Calculated properties

crystal  symmetry  case  theory  remark  computed Eg [eV]  experiment
Al3GaSe6  Cm  +3% (001) biaxial strain  MGGAC  -  3.1  -
Ag3CuBr8  R-3m  at 1 GPa  DFT-r2SCAN  -  0.0  -
Cr2TaNbC4  R3m  ordered R3m structure with 30% unlike-atom pairs  GAM  -  0.0  -
ZrNbCAs  P-3m1  -1.2% biaxial strain in the (10-10) plane  DFT-r2SCAN  -  0.0  -
titanite-type CaGe2O5  C2/c  -1.2% (100) biaxial strain  DFT-HSE06  -  4.8  -
CuBSSe  Cc  -0.8% biaxial strain in the (100) plane  sX-LDA  -  2.4  -
BeZnSeTe  Pmm2  -3% biaxial strain in the (010) plane  DFT-HSE06  -  1.9  -
Mo2In2C  P6_3/mmc  (0001)-plane biaxial strain: +2%, cell clamped out of plane  DFT-r2SCAN  -  0.0  -
NbMo2S3Se3  P3m1  -  SCAN  -  0.0  -
LuScSb  I4/mmm  -  DFT-HSE06  -  0.0  -
AsTeCl  -  two-dimensional (2D) nanosheet  DFT-HSE06  -  2.3  -
MAX-phase Mo2GaC  -  uniaxial strain ∥ [0001]: -2.4%, transverse dimensions constant  DFT (LDA)  -  0.0  unstrained Mo2GaC (P63/mmc): band gap 0 eV (a metal, no gap)
NaLaTi2O6  P4/mmm  +0.8% uniaxial strain along [110]  AM05  -  1.9  -
SrPbMo2O8  I-4  -  RS-DDH  -  5.0  -
Cd4HgSe2Te3  R3m  -  DFT-HSE06  -  0.7  -
Mn2Ge  P6_3/mmc  +1.5% (0001) biaxial strain  optPBE-vdW  -  0.0  -
BiSb5Se6Te3  P3m1  -  B1WC  -  1.1  -
Ba2Al2O5  Immm  -  GW (G0W0@PBEsol)  -  4.3  -
LiBi2NbO6  R3  R3 order with 71% unlike pairs  DFT-HSE06  doubtful: a label or description may not fit the structure that was computed  4.1  -
delafossite AgAlO2  R-3m  -  DSH  -  3.3  optical gap 3.6 eV (powder, diffuse reflectance)
YNbN2  P6_3/mmc  -  PBEsol+DMFT  -  0.0  -
CO2  P42/mnm  started as P41212  DFT (LDA)  -  6.3  -
Mn2ZrCSi  Cmcm  non-spin-polarized  DFT-PBEsol  -  0.0  -
Co4Ge  C2/c  spins ferromagnetic  DFT-HSE06  -  0.0  -